First-principles data

crystal, symmetry, system, method, remark, result, measured
BaCaSn₂O₆, "Pm, No. 6", -, RPBE, doubtful: it includes the strain energy of another functional's geometry, formation energy -1.89 eV per atom, -
Pb2Mg3S4Se, Imm2, -, PET-OMat-S (machine-learned potential), -, formation energy -0.95 eV per atom, -
marcasite-type RuTe2, Pnnm, -, PET-MAD-S 1.6 (machine-learned potential), without LO-TO splitting, highest zone-center phonon frequency 223 cm⁻¹, "RuTe2 (Pa-3): highest zone-centre phonon = 247 cm⁻¹ (single crystal, 80 K, far-infrared reflectance peak)"
MoReS₂Se₂, "P6̄m2, No. 187", -1.5% uniaxial deformation along [112̄0], PBE+D3(BJ), -, lattice constant c 12.59 Å; density 7.848 g/cm³; mean distance to the nearest neighbour 2.463 Å; shortest distance from Mo to its first shell of neighbours 2.395 Å; longest distance from Mo to its first shell of neighbours 2.405 Å; mean transverse strain 0.306 %, -
Pb3SnSeTe3, P4/mmm, -, LDA, -, lowest optical phonon at the zone centre (negative if imaginary) -38.81 cm⁻¹, -
NbMoS₃Se, "P3m1, No. 156", P = 3 GPa, optB88-vdW, -, density of states within about 0.4 eV of the Fermi level 0.366 states/eV per atom, -
zinc-blende CdS, -, +1.5% uniaxial deformation along [001], PW91, -, calculated smallest direct gap 0.944 eV, "unstrained CdS (sphalerite, F-43m): band gap = 2.42 eV (298 K)"
TiTaNb₄N₆, "P3m1, No. 156", -, PBE, -, formation energy -1.21 eV per atom, -
Al₂PAs, "Cc, No. 9", -, HSE06@PBE, -, calculated smallest direct gap 2.132 eV, -
YGaP₂, "P3m1, No. 156", -, PET-OMat-S (machine-learned potential), -, volume 26.0 Å³ per atom, -
MnPtGe, P63/mmc, no spin, r2SCAN, -, calculated band gap 0.00 eV, -
BaLaNi₃O₇, "Cm, No. 8", -, PBE+U, -, volume 15.1 Å³ per atom, -
EuCo₁₀Si₂, "P4/nmm, No. 129", -, PBE+U, -, volume 12.3 Å³ per atom, -
Al₄SbPAs₂, "Pm, No. 6", -0.75% uniaxial deformation along [001], GFN1-xTB (tight binding), -, "energy relative to the unstrained cell 0.262 meV/atom; uniaxial stress, positive in tension -0.536 GPa", -
HfW₂N₃, "P3̄m1, No. 164", -, r2SCAN, -, density of states within about 0.2 eV of the Fermi level 0.381 states/eV per atom, -
LaYAl₂O₆, "P3̄m1, No. 164", -, PBEsol, -, calculated band gap 3.46 eV, -